rhombohedral Pd₃Co₂Fe₂ in No. 160, +2.4% biaxial strain in the (0001) plane, other dimensions held by HSE06 → net magnetic moment 1.65 μB/atom
tetragonal AlZnFe₂ in No. 139, spins ferromagnetic by r2SCAN → net magnetic moment 1.15 μB/atom
orthorhombic ordered MnSe₀.₅Te₀.₅ in No. 59, +3% biaxial strain in the (001) plane by PBEsol (remark: not the ground state) → net magnetic moment 2.16 μB/atom
hexagonal VW₃Se₈ in No. 187 by HSE06 → net magnetic moment 0.08 μB/atom
tetragonal Fe₂Au₂Sr₃O₅Se₂ in No. 139 by r2SCAN+SOC → net magnetic moment 0.64 μB/atom
Ni, +1.5% biaxial strain in the (110) plane by LDA → net magnetic moment 0.57 μB/atom; vs measured: unstrained Ni (Fm-3m): saturation moment per atom = 0.62 μB (0 K)
Sr2Mn4SnSi3 in Amm2 by r2SCAN → net magnetic moment 0.90 μB/atom
tetragonal Mn₄KAs₃ in No. 123 by HSE06 → net magnetic moment 2.38 μB/atom
monoclinic Mn₂Pb₂STe₃ in No. 12, on the lattice of Pb2Cd2STe3 by SOGGA → net magnetic moment 1.25 μB/atom
orthorhombic VMgO₃ in No. 63 by PBEsol → net magnetic moment 0.20 μB/atom
Co2P2O7 in C2/m, spins parallel by HSE06 → net magnetic moment 0.55 μB/atom
Ru3Ag2NiAl2 in P4/mmm, on the lattice of Ru3Ir2NiAl2 by r2SCAN (remark: doubtful: the run may have ended in a false, metastable or unconverged electronic or spin state) → net magnetic moment 0.28 μB/atom
monoclinic IrU in No. 14, +4.5% uniaxial strain along [010], other dimensions held by PBEsol → net magnetic moment 0.75 μB/atom; vs measured: unstrained IrU (P21/c): saturation moment per atom = 0.25 μB (2 K, magnetisation along the easy axis)
tetragonal Ni₉PtPd₂ in No. 123 by PBEsol+SOC → net magnetic moment 0.59 μB/atom
cubic Cu₄CoW in No. 216 by WC → net magnetic moment 0.12 μB/atom
tetragonal Ni₉Rh₂Cr in No. 123 by HSE06 → net magnetic moment 1.10 μB/atom
BaVI4 in P2/m, spins 120° spiral by LDA → net magnetic moment 0.00 μB/atom
EuCo4P3 in P4/mmm by MS-PBEl → net magnetic moment 0.86 μB/atom
monoclinic Ni₃Fe₇ in No. 12 by LDA → net magnetic moment 1.48 μB/atom; vs measured: Fe0.7Ni0.3 (alloy): saturation moment per atom = 2.272 μB (2 K, mean moment, mainly bcc with minor fcc before annealing)
cubic Au₃Mn in No. 221 by WC (remark: not the ground state) → net magnetic moment 1.09 μB/atom
tetragonal CoVBaP₂ in No. 119, at 3 GPa by r2SCAN → net magnetic moment 0.44 μB/atom
orthorhombic CoYCa in No. 63, spins alternating (100) planes by PBEsol → net magnetic moment 0.00 μB/atom
tetragonal Ni₂PdPtMn₂ in No. 123 by rev-vdW-DF2 → net magnetic moment 1.51 μB/atom
tetragonal Cu₃Ti₂ in No. 139 by HISS → net magnetic moment 0.39 μB/atom
tetragonal SnPt₂U₂ in No. 127 by PBEsol+SOC → net magnetic moment 0.55 μB/atom
monoclinic AlTi₂BaO₆ in No. 8, +2% uniaxial strain along [001], other dimensions held by HSE06 → net magnetic moment 0.10 μB/atom
tetragonal GaCoFeRu in No. 111 by v2-sregTM → net magnetic moment 1.06 μB/atom
Cu3Au-type Pd₃Pu by LDA (remark: not the ground state) → net magnetic moment 0.00 μB/atom
orthorhombic NiPtFe₃Hf in No. 25, at 2.5 GPa by PBEsol → net magnetic moment 1.23 μB/atom
Fe6Al2SnPb3 in Imm2, at 9 GPa by r2SCAN → net magnetic moment 1.07 μB/atom
monoclinic V₆Zr₂SiGe₃ in No. 5 by MGGAC → net magnetic moment 0.17 μB/atom
tetragonal VTa₂O₆ in No. 136, +2% biaxial strain in the (100) plane by LAK (remark: not the ground state) → net magnetic moment 0.33 μB/atom